Calculated properties

Within HSE06, monoclinic Ge2 In1 Lu1 O7 in No. 12 is found to have a calculated lowest direct bandgap of 4.702 eV and a median photon energy hν for optical transitions of 11.43 eV.
Within GW (G₀W₀@PBE), orthorhombic Ba1 Ca1 O6 Ti2 in No. 25 is found to have a calculated lowest direct bandgap of 4.193 eV.
monoclinic Hg1 Pb5 S6 in No. 12 (+1.6% biaxial strain parallel to (001)) was studied in HSE06, where its calculated lowest direct bandgap equals 1.490 eV, its energy difference ΔE with respect to the unstrained lattice equals 2.837 meV per atom and its direction-averaged in-plane stress σip (positive for tension) equals 1.139 GPa.
Within rVV10, monoclinic C2H5N3O3 in No. 9 (1 GPa) is found to have a calculated lowest direct bandgap of 3.206 eV.
Within M05, monoclinic C6H16I2N2Pd in No. 15 (4 GPa) is found to have a calculated lowest direct bandgap of 3.511 eV.
monoclinic K2 Nb1 O6 Ta1 in No. 8 ([001] axis strained uniaxially by +1%) was studied in DD-r2SCANH, where its calculated lowest direct bandgap equals 4.596 eV.
Within DD-RSH-CAM, monoclinic Ba1 O3 Sn2 in No. 15 (2 GPa) is found to have a calculated lowest direct bandgap of 2.500 eV.
Within DD-r2SCANH, Ge2TiSiO8 in Pmmm is found to have a calculated lowest direct bandgap of 3.612 eV.
orthorhombic Ga2 Ge1 S5 in No. 63 was studied in HSE06, where its calculated lowest direct bandgap equals 2.035 eV and its median photon energy hν for optical transitions equals 5.824 eV.
monoclinic Hf1 Mo4 O16 Zr1 in No. 5 was studied in r2SCAN, where its calculated lowest direct bandgap equals 3.353 eV.
Li10Zn4O9 in P42/nmc (+1.5% biaxial strain in the (001) plane, other dimensions held) was studied in DD-RSH-CAM, where its calculated lowest direct bandgap equals 6.024 eV.
monoclinic C20H8S2 in No. 14 (2 GPa) was studied in r2SCAN+D3(BJ), where its calculated lowest direct bandgap equals 1.915 eV.
Within PBEsol, tetragonal La1 Na1 O6 Ti2 in No. 123 (uniaxial [110] strain of +1.6%, laterally clamped) is found to have a calculated lowest direct bandgap of 2.118 eV.
Within r2SCAN, tetragonal Ga2 Sn1 Te1 in No. 122 ([100] axis strained uniaxially by -1.5%) is found to have a calculated lowest direct bandgap of 0.287 eV.
triclinic C24H15F6O8BiS8 in No. 2 was studied in revM06, where its calculated lowest direct bandgap equals 2.118 eV.
Within PBEsol, orthorhombic Cu2 Mg1 S4 Si1 in No. 31 (+0.5% biaxial strain parallel to (001)) is found to have a calculated lowest direct bandgap of 1.732 eV. Experiment gives unstrained Cu2 Mg1 S4 Si1 (Pmn21) a band gap of 3.2 eV (powder, UV/Vis/NIR diffuse reflectance).